Computed values

Al4CuIr2 (space group R-3m) by PBEsol -> average volume per atom 15 Å3/atom
BeCd4Se5 (space group I-4) by PBEsol -> ΔEf -0.6 eV/atom
As2BrCClSr2 (space group Cm), -0.5% uniaxial strain parallel to [010] by SevenNet-0+D3(BJ) (machine-learned potential) (remark: doubtful: it relaxed to a cell whose proportions differ from the given one's by over 8%) -> lowest zone-center optical phonon frequency (negative if imaginary) 49.57 cm⁻¹
calcium indium oxide (space group Cmcm) by r²SCAN -> lowest zone-center optical phonon frequency (negative if imaginary) 54.38 cm⁻¹, average κL at room temperature 7.184 W/m·K, average κL at room temperature (isotopically pure) 7.205 W/m·K
GeSi5Sn2 (space group Pmm2) by rev-vdW-DF2 -> ΔEf 0.1 eV/atom
AlSnS2 (space group R-3m) by HISS -> electronic DOS in a window of about ±0.2 eV centered on the Fermi energy 0.137 states/eV per atom
Ni4W (space group I4/mmm), lattice parameters set to WRh4 values by PBEsol+SOC -> total magnetic moment per atom 0.3 Bohr magnetons per atom
zircon-type lutetium(III) phosphate (space group I4_1/amd), +1.5% uniaxial strain parallel to [001] by r²SCAN -> average volume per atom 12 Å3/atom; vs experimental value: unstrained LuPO4 (I41/amd): volume 11.45 Å³/atom (diffraction)
MoS4W (space group P-6m2) by r2SCAN+D3(BJ) -> ΔEf -1.0 eV/atom
Nb2Pd (space group I4/mcm), lattice parameters set to Nb2Ni values by r²SCAN (remark: without LO-TO splitting) -> highest-frequency Γ mode without LO–TO splitting 399 cm⁻¹
CoRuSi3V (space group R3m), under 6 GPa by HSE06 -> theoretical energy band gap 0.0 eV
Al2N3Sc (space group P-6m2), +1.5% uniaxial strain parallel to [1-100] by HSE06 -> cell length a 3.501 Å, cell length c 12.66 Å, mass density 3.523 g/cm³, mean nearest-neighbour distance 1.989 Å, distance from aluminum to the closest atom in its first coordination shell 1.959 Å, maximum distance from Al to its first-shell neighbors 2.178 Å
Cu5Si (space group P-62m) by r²SCAN -> electron-phonon resistivity at 300 K 7 micro-ohm cm
BaCaMg (space group I4mm), +1% (110) biaxial strain by PET-OMat-S (machine-learned potential) -> average volume per atom 42 Å3/atom
F6KLiZr (space group P312) by r²SCAN -> lowest zone-center optical phonon frequency (negative if imaginary) 88.72 cm⁻¹, mean clamped-ion dielectric constant 1.954, directionally averaged long-wavelength refractive index 1.398, optical anisotropy Δn (ne − no) -0.029
CoIrMoW (space group Pmmm), -1.2% (001) biaxial strain by r²SCAN -> electronic DOS in a window of about ±0.2 eV centered on the Fermi energy 0.525 states/eV per atom, mean carrier speed at the Fermi energy 6.164 10⁵ m/s, total energy per atom referenced to zero strain 7.235 meV per atom, mean in-plane stress (negative in compression) -6.949 GPa
diiron carbide (space group I4/mcm) by PBEsol (remark: without LO-TO splitting) -> highest-frequency Γ mode without LO–TO splitting 473 cm⁻¹
MgPd2Pt (space group P4/mmm), -2% (001) biaxial strain by PBEsol+DMFT -> largest long-lived d-shell local moment in the paramagnetic state 0.053 Bohr magnetons, instantaneous d-shell moment (maximum over sites) 0.624 Bohr magnetons, ratio of the quasiparticle effective mass to the band mass 1.046
Ag2Al2SSe2Te (space group C2), biaxially strained by +1% in the (001) plane, cell otherwise fixed by B1WC -> theoretical minimum direct energy gap 2.149 eV
platinum(IV) selenide (space group R-3m), under 0.5 GPa by r2SCAN+D3(BJ) -> average volume per atom 22 Å3/atom; vs experimental value: PtSe2 (P-3m1) at ambient pressure: volume 20.18 Å³/atom (diffraction)
GeSr4Te5 (space group I4/mmm), lattice parameters set to Sr4SnTe5 values by r²SCAN (remark: without LO-TO splitting) -> highest-frequency Γ mode without LO–TO splitting 149 cm⁻¹
Al4As5Ga (space group I-4) by AM05 -> ΔEf -0.4 eV/atom
Ba2InO6P (space group Fm-3m) by r²SCAN -> average volume per atom 12 Å3/atom
Nb10NiRe (space group I4/mmm) by PBEsol -> average volume per atom 17 Å3/atom